When Br4KPu (space group C2/m) is calculated with r2SCAN+rVV10, the electron mass (along b) is 2.5 m_e.
When O3SrTi (Pm-3m) is measured, the electron mass is 1.3 m_e (density-of-states, degenerate n-type, Schottky barrier tunnelling) and the electron mass is 1.8 mₑ (roughly, a density-of-states mass, at light doping, below 9 K, from the electronic specific heat, on Nb-doped single crystals). We ran r2SCAN on O3SrTi (space group R-3c) and found that its electron mass (in the ab plane) is 0.71 m_e and its electron mass (along c) is 0.71 m_e.
When Cd4O5Pb (space group I4/m) is calculated with r2SCAN, the electron mass (in the ab plane) is 1.3 m_e and the electron mass (along c) is 0.59 m_e.
When C10H28Cl4N4O4 (space group P-1) is calculated with r2SCAN+rVV10, the electron mass (at 20° from b) is 1.1 m_e, the electron mass (at 18° from the normal to the bc plane) is 2.0 m_e and the electron mass (at 12° from c) is 4.2 m_e.
We ran r2SCAN+rVV10 on N2O4 (space group P21/c) and found that its electron mass (along b) is 2.5 m_e, its electron mass (at 13° from a) is 8.9 m_e and its electron mass (at 13° from the normal to the ab plane) is 15 m_e.
We ran r2SCAN+rVV10 on Cs2PbBr2Cl4 (space group I4/mmm) and found that its electron mass (in the ab plane) is 0.45 m_e and its electron mass (along c) is 0.33 m_e.
When F7NbRb2 (space group C2/c) is calculated with r2SCAN, the electron mass (along c) is 14 m_e.
We ran r2SCAN+rVV10 on Ac3NpRb3Se8 (space group R-3m) and found that its electron mass (in the ab plane) is 3.6 m_e.
When Ac2LiSe6U (space group R3) is calculated with r2SCAN+rVV10, the electron mass (in the ab plane) is 4.1 m_e.
When Ba2O6TeZn (space group R-3m) is calculated with r2SCAN, the electron mass (in the ab plane) is 0.34 m_e and the electron mass (along c) is 0.62 m_e.
When MgAu2O4 (space group I41/a) is calculated with r2SCAN, the electron mass (in the ab plane) is 3.6 m_e and the electron mass (along c) is 4.4 m_e.
We ran r2SCAN+rVV10 on C10H17Cl4N3V (space group P-1) and found that its electron mass (at 2° from [110]) is 31 m_e.
We ran r2SCAN+rVV10 on C16H19CrS2 (space group P-1) and found that its electron mass (at 2° from b) is 3.5 m_e and its electron mass (at 8° from a) is 15 m_e.
We ran r2SCAN on jeppeite (K2O13Ti6) and found that its electron mass (along b) is 5.0 m_e, its electron mass (at 3° from a) is 7.2 m_e and its electron mass (at 3° from the normal to the ab plane) is 19 m_e.
When Cs2LiAlSb2 (space group Ibam) is calculated with r2SCAN+rVV10, the electron mass (along a) is 0.39 m_e, the electron mass (along c) is 0.44 m_e and the electron mass (along b) is 1.6 m_e.
We ran r2SCAN on AgHfO6Te (space group C2/c) and found that its electron mass (at 15° from [101]) is 1.3 m_e, its electron mass (along b) is 2.7 m_e and its electron mass (at 17° from [10−1]) is 10 m_e.
We ran r2SCAN+U on Ba3FeNb2O9 (space group C2/m) and found that its electron mass (along b) is 0.83 m_e, its electron mass (at 8° from [101]) is 0.95 m_e and its electron mass (at 27° from c) is 1.5 m_e.
We ran r2SCAN+rVV10 on Cl4GdH2Sc (space group P-6m2) and found that its electron mass (in the ab plane) is 2.7 m_e.
We ran r2SCAN+rVV10 on F8In2Mg3 (space group C2/m) and found that its electron mass (along c) is 0.54 m_e, its electron mass (along b) is 0.75 m_e and its electron mass (normal to the bc plane) is 6.1 m_e.
We ran r2SCAN+rVV10 on BeCaCl5K (space group C2/c) and found that its electron mass (along b) is 0.60 m_e, its electron mass (normal to the ab plane) is 0.65 m_e and its electron mass (along a) is 0.76 m_e.
We ran r2SCAN+U+rVV10 on ordered Cs0.5Li0.5FeCl3 (space group P1) and found that its electron mass (along a) is 18 m_e.
When Rb2NaZn2H5C4O14 (space group P21/c) is calculated with r2SCAN+rVV10, the electron mass (at 5° from the normal to the bc plane) is 0.60 m_e, the electron mass (at 5° from c) is 0.68 m_e and the electron mass (along b) is 0.73 m_e.
When CsS2Sb (space group P21/c) is calculated with r2SCAN+rVV10, the electron mass (along c) is 0.25 m_e, the electron mass (along b) is 1.7 m_e and the electron mass (normal to the bc plane) is 8.8 m_e.
When Al2B2O7Sr (space group R32) is calculated with r2SCAN, the electron mass (in the ab plane) is 0.57 m_e and the electron mass (along c) is 0.50 m_e.
We ran r2SCAN+rVV10 on C15H16N2S (space group P-1) and found that its electron mass (at 11° from [01−1]) is 0.98 m_e, its electron mass (at 21° from [1−1−1]) is 1.9 m_e and its electron mass (at 17° from [111]) is 6.0 m_e.
We ran r2SCAN+U on Ga4LiO8V (space group C2/m) and found that its electron mass (along b) is 0.46 m_e, its electron mass (at 2° from the normal to the ab plane) is 0.52 m_e and its electron mass (at 2° from a) is 0.66 m_e.
We ran r2SCAN+rVV10 on Cs3S6Sm2Tb (space group C2/m) and found that its electron mass (along a) is 0.45 m_e, its electron mass (along b) is 0.45 m_e and its electron mass (normal to the ab plane) is 0.58 m_e.
We ran r2SCAN on CuNpS3Tl (space group Cmcm) and found that its electron mass (along c) is 1.6 m_e, its electron mass (along a) is 2.6 m_e and its electron mass (along b) is 6.6 m_e.
When Br6CaErTl (space group P-31c) is calculated with r2SCAN+rVV10, the electron mass (in the ab plane) is 1.4 m_e and the electron mass (along c) is 0.96 m_e.
We ran r2SCAN+rVV10 on Br11Na (space group P-1) and found that its electron mass (at 7° from [1−10]) is 0.38 m_e, its electron mass (at 10° from [11−1]) is 1.1 m_e and its electron mass (at 18° from c) is 7.5 m_e.
We ran r2SCAN on GaLi4O6Ta (space group C2) and found that its electron mass (at 11° from a) is 0.88 m_e, its electron mass (along b) is 1.0 m_e and its electron mass (at 11° from the normal to the ab plane) is 7.8 m_e.
We ran r2SCAN+rVV10 on RbHg2InS4 (space group I222) and found that its electron mass (along a) is 0.22 m_e, its electron mass (along b) is 0.33 m_e and its electron mass (along c) is 0.50 m_e.